{"formula": "monoclinic PbZnB2O5", "sg": "C2", "xc": "r²SCAN", "D_calc [g/cm³]": 5.62, "ΔE vs. competing phases [meV/atom]": 40, "cohesive energy [eV per atom]": 5.52}
{"formula": "AgFeI4", "sg": "I-42m", "xc": "r2SCAN+rVV10", "V/N [Å³/atom]": 37.0}
{"formula": "orthorhombic NiFeAlO4 (nickel iron aluminum oxide)", "sg": "Imma", "xc": "r2SCAN+U", "total magnetic moment per atom [μB/atom]": 1.00, "measured": "NiFeAlO4 (Fd-3m): saturation moment per atom = 0.06 μB (quenched from 1350 C, extrapolated to 0 K)"}
{"formula": "vivianite (Fe3(PO4)2·8H2O)", "xc": "r2SCAN+U+rVV10", "remark": "the magnetic order is undecided", "total magnetic moment per atom [μB/atom]": 0.11}
{"formula": "orthorhombic Pb2HgCrO6 (lead mercury chromium oxide)", "sg": "Cmc21", "xc": "the learned potential PET-OMATPES", "energy above the crystal of the lowest-lying other structure found after optimizing both solely with an ML potential [meV/atom]": -47}
{"formula": "vacancy-ordered double perovskite Rb2TiCl6", "sg": "Fm-3m", "xc": "PBE", "calculated minimum direct energy gap [eV]": 2.20}
{"formula": "orthorhombic Fe2VO4 (iron vanadium oxide)", "sg": "Pmma", "xc": "r²SCAN", "V/N [Å³/atom]": 10.6}
{"formula": "RbLiSe", "sg": "P4/nmm", "xc": "HSE06", "calculated minimum direct energy gap [eV]": 3.45}
{"formula": "tetragonal Bi2OS2", "sg": "P4/nmm", "xc": "HSE06", "calculated minimum direct energy gap [eV]": 1.30, "measured": "band gap = 0.99 eV (tetragonal layered, CeOBiS2 type, powder, diffuse reflectance)"}
{"formula": "alpha-Fe2O3", "xc": "HSE06", "total magnetic moment per atom [μB/atom]": 0.00, "measured": "saturation moment per atom = 0.002 μB (α (hematite), in a saturating field, along perpendicular to [111], weak ferromagnetic moment of canted antiferromagnet)"}
{"formula": "cubic LuPt3B (lutetium platinum boride)", "sg": "Pm-3m", "xc": "PBE", "D_calc [g/cm³]": 16.02, "ΔE vs. competing phases [meV/atom]": 171, "cohesive energy [eV per atom]": 6.13, "N(E_F) [per eV per atom]": 0.45}
{"formula": "Cs4InSbCl12", "sg": "P4/mmm", "xc": "r2SCAN+rVV10", "V/N [Å³/atom]": 30.2}
{"formula": "orthorhombic AcSiO2N", "sg": "Cmc21", "xc": "r²SCAN", "D_calc [g/cm³]": 6.89, "cohesive energy [eV per atom]": 6.48}
{"formula": "rhombohedral NaAsF6", "sg": "R-3", "case": "compare: elements", "xc": "RPBE", "volume calculated with the RPBE functional [Å³/atom]": 17.51, "RPBE formation energy [eV per atom]": -2.291}
{"formula": "rhombohedral MnFeVTe3 (manganese iron vanadium telluride)", "sg": "R3m", "xc": "r²SCAN", "ΔE_f [eV per atom]": -0.35}
{"formula": "orthorhombic Bi2MoO6 (bismuth molybdenum oxide)", "sg": "Fmm2", "xc": "r²SCAN", "total magnetic moment per atom [μB/atom]": 0.00}
{"formula": "tetragonal V2H(PO4)", "sg": "I41/amd", "xc": "r2SCAN+rVV10", "V/N [Å³/atom]": 11.0}
{"formula": "monoclinic LiBaAlSb2 (lithium barium aluminum antimonide)", "sg": "P2/m", "xc": "PBE", "D_calc [g/cm³]": 4.53, "cohesive energy [eV per atom]": 3.14}
{"formula": "CsTaF6", "sg": "Fm-3m", "xc": "r²SCAN", "calculated minimum direct energy gap [eV]": 7.30}
{"formula": "lucabindiite (KAs4O6Cl)", "xc": "HSE06", "calculated minimum direct energy gap [eV]": 4.84}
{"formula": "Rb3CuCoO5", "sg": "P1", "xc": "r²SCAN", "total magnetic moment per atom [μB/atom]": 0.00}
{"formula": "rhombohedral K4SeS2", "sg": "R-3m", "case": "gap: G0W0, wavelength: 589, thickness: 500", "xc": "G0W0@r2SCAN", "one-shot GW gap E_g to which the spectrum is adjusted [eV]": 3.56}
{"formula": "MgBeTe2", "sg": "Pna21", "xc": "r²SCAN", "ΔE_f [eV per atom]": -0.73}
{"formula": "SrCr2S4", "sg": "Imma", "xc": "r²SCAN", "maximum local magnetic moment [μB]": 2.90, "μ_0M_s [T]": 0.48, "magnetic energy difference ΔE = E_other − E_FM (lowest-energy other order) [meV per magnetic atom]": 24}
{"formula": "chalcostibite CuSbS2", "sg": "Pnma", "xc": "r2SCAN+D4", "V/N [Å³/atom]": 20.6, "measured": "volume = 20.70 Å³/atom (diffraction)"}
{"formula": "Ba2SrF6", "sg": "Fm-3m", "xc": "r2SCAN+U", "total magnetic moment per atom [μB/atom]": 0.00}
{"formula": "CrVO4-type TlPO4", "xc": "HSE06", "calculated minimum direct energy gap [eV]": 3.07, "D_calc [g/cm³]": 6.26, "ΔE vs. competing phases [meV/atom]": -61}
{"formula": "monoclinic CaFeAs2 (calcium iron arsenide)", "sg": "P21/m", "xc": "r²SCAN", "V/N [Å³/atom]": 20.1}
{"formula": "orthorhombic CsSbTeO6", "sg": "Imma", "xc": "r2SCAN+rVV10", "modulus of elasticity in shear [GPa]": 91, "tensile modulus [GPa]": 223}
{"formula": "orthorhombic W-Ni-Ir compound WNiIr2", "sg": "Cmcm", "xc": "r²SCAN", "D_calc [g/cm³]": 19.05, "cohesive energy [eV per atom]": 6.95, "N(E_F) [per eV per atom]": 0.78}
{"formula": "OsV2O6", "sg": "P42/mnm", "xc": "r2SCAN+U", "total magnetic moment per atom [μB/atom]": 0.00}
{"formula": "RbFeO2", "sg": "R-3m", "xc": "r2SCAN+U", "maximum local magnetic moment [μB]": 4.05, "μ_0M_s [T]": 0.00, "magnetic energy difference ΔE = E_other − E_FM (lowest-energy other order) [meV per magnetic atom]": -1, "measured": "RbFeO2 (Pbca): ordered moment = 3.925 μB (for Fe, neutron powder diffraction)"}